## Ba$_{4}$LuO$_{10}$Y$_{3}$ (Cm, #8), -2% equibiaxial strain in (010)
DFT (PBEsol) results
frequency of the lowest Γ-point optical mode (negative values denote imaginary frequencies): 65.11 1/cm
orientationally averaged electronic relative permittivity ε$_{r}$,∞: 4.107
directionally averaged long-wavelength refractive index: 2.027

## Au$_{2}$Ga$_{2}$Y (I4/mmm, #139)
MS-B86bl results
volume per atom: 19.7 Å^3/atom

## MoSTe (R3m, #160)
HSE06+D3(BJ) results
computed bandgap energy: 0.93 eV

## CoIrMo$_{2}$Ru$_{2}$Si$_{6}$ (Fmm2, #42), shear strain of +1.2% between the [010] and [001] directions
HISS results
DOS near E$_{F}$ (about ±0.4 eV): 0.291 states/eV per atom
ΔE vs. the undeformed cell: 0.341 meV per atom
shear stress τ: 0.618 GPa

## Hg$_{2}$Y (P6/mmm, #191)
PET-OMat-S (machine-learned potential) results
remark: without LO-TO splitting
highest-frequency Γ mode without LO–TO splitting: 131 1/cm

## MgZn2F6 (P-31m)
r2SCAN+D4 results
effective mass of electrons: 0.50 m₀

## BBe$_{2}$F$_{2}$O$_{3}$Rb (R32, #155)
HSE06 hybrid DFT results
computed minimum direct energy gap: 7.744 eV
experimental value: optical gap 7.75 eV (UV absorption edge)

## HfIr (Pmma, #51)
vdW-DF3-opt1 results
DOS near E$_{F}$ (about ±0.2 eV): 0.624 states/eV per atom
mean Fermi speed: 5.815 10⁵ m/s

## Heusler Co$_{2}$GaMn, +0.8% [110] uniaxial strain
r2SCAN meta-GGA results
calculated density: 8.773 g/cm3
mean NN distance: 2.456 Å
smallest first-neighbour distance of gallium: 2.456 Å
longest Ga bond length in the first coordination shell: 2.467 Å
mean strain normal to the load axis: -0.204 %

## BCK (P6$_{3}$/mmc, #194)
r2SCAN+D3(BJ) results
hole conductivity effective mass (directional harmonic mean): 0.534 m₀

## C$_{5}$GeSi$_{5}$Sn (P3m1, #156), +0.8% equibiaxial strain in (0001)
DFT (PBEsol) results
computed bandgap energy: 0.00 eV

## AuH$_{2}$Ti$_{2}$ (I4/mmm, #139)
r2SCAN meta-GGA results
DOS near E$_{F}$ (about ±0.2 eV): 0.846 states/eV per atom

## dimagnesium silicate (Mg$_{2}$SiO$_{4}$) (I$\bar{4}$2d, #122)
DFT-LDA results
computed minimum direct energy gap: 4.470 eV
experimental value: Mg2SiO4 (forsterite, Pnma): band gap 7.8 eV

## CdN$_{2}$Si (I$\bar{4}$2d, #122), -1.2% equibiaxial strain in (001)
HSE06 hybrid DFT results
remark: without LO-TO splitting
highest-frequency Γ mode without LO–TO splitting: 935 1/cm

## BrH$_{4}$INa$_{2}$O$_{2}$ (Pmm2, #25)
r2SCAN meta-GGA results
orientationally averaged electronic relative permittivity ε$_{r}$,∞: 2.593
directionally averaged long-wavelength refractive index: 1.610

## 2H-WSe2 (P63/mmc), +2.25% biaxial strain in the (0001) plane
r2SCAN+D3(BJ) results
remark: without LO-TO splitting
highest-frequency Γ mode without LO–TO splitting: 304 1/cm
experimental value: unstrained WSe2 (P63/mmc): highest zone-centre phonon 310 cm⁻¹ (resonant Raman scattering)

## CN$_{3}$NbW$_{3}$ (Amm2, #38)
MACE-MPA-0 (machine-learned potential) results
shear modulus (VRH average): 151.0 GPa
VRH Young's modulus: 399.6 GPa
Voigt-Reuss-Hill Poisson ratio ν$_{VRH}$: 0.323
longitudinal sound velocity v$_{l}$ (polycrystalline): 6.387 km s⁻¹
aggregate shear-wave velocity V$_{S}$: 3.264 km s⁻¹
Θ$_{D}$ (elastic): 501.5 K

## AuHfInZn (F$\bar{4}$3m, #216)
r2SCAN meta-GGA results
calculated density: 12.42 g/cm3
mean NN distance: 2.890 Å
lattice parameter a: 6.674 Å
average of the 8 shortest interatomic distances from the Hf site: 2.890 Å

## GaIn$_{3}$P$_{4}$ (P3m1, #156)
GFN1-xTB (tight binding) results
volume per atom: 25.3 Å^3/atom

## BaGeSrZn (Amm2, #38), keeping the BaSrSnGe lattice
HSE12s results
computed bandgap energy: 0.00 eV

## Ge$_{2}$SnTe$_{2}$Ti (P4mm, #99)
r2SCAN meta-GGA results
remark: without LO-TO splitting
highest-frequency Γ mode without LO–TO splitting: 214 1/cm

## Ag2CdSnS4 (I-42m), on the lattice of Ag2ZnSnS4
r2SCAN meta-GGA results
mean NN distance: 2.427 Å
average of the 4 shortest interatomic distances from the Cd site: 2.498 Å

## AuIn$_{2}$Pt (P$\bar{3}$m1, #164)
vdW-DF-cx results
computed bandgap energy: 0.00 eV

## AlCuMgNi (F$\bar{4}$3m, #216)
DFT-LDA results
computed bandgap energy: 0.00 eV

## Ag$_{2}$O$_{6}$PV (C2/m, #12), +1% equibiaxial strain in (010)
DFT (PBEsol) results
volume per atom: 12.4 Å^3/atom
experimental value: unstrained Ag2O6PV (C2/m): volume 12.33 Å³/atom (diffraction)

## InLaO (P4/nmm, #129)
SevenNet-0 (machine-learned potential) results
volume per atom: 24.0 Å^3/atom

## InRu$_{3}$Zr$_{2}$ (P4/mmm, #123)
DFT (PBEsol) results
elastic stiffness c33: 320.7 GPa
elastic stiffness c44: 73.07 GPa
ħω_p (directional average): 4.636 eV
ħω_p,ab: 4.617 eV
Drude plasma energy ħω_p along the c axis: 4.674 eV
product of resistivity and electron mean free path, averaged over directions: 14.04 10⁻¹⁶ Ω m²

## NbRuSi (P$\bar{6}$m2, #187)
r2SCAN+rVV10 results
volume per atom: 14.7 Å^3/atom

## Ga$_{3}$InO$_{8}$Zn$_{2}$ (R$\bar{3}$m, #166)
GW (G0W0@r2SCAN) results
computed bandgap energy: 4.06 eV

## TaTi (P4/mmm, #123)
RPA@r2SCAN results
remark: doubtful: it includes the strain energy of another functional's geometry
E$_{f}$: 0.16 eV atom⁻¹

## cupric selenite (CuSeO$_{3}$) (P$\bar{1}$, #2), under 4 GPa
r2SCAN+D3(BJ) results
remark: not the ground state
longest O bond length in the first coordination shell: 1.985 Å
volume strain ε$_{V}$: -10.97 %

## Au$_{4}$CuGa$_{2}$Y (P4/mmm, #123)
r2SCAN+SOC results
E$_{f}$: -0.36 eV atom⁻¹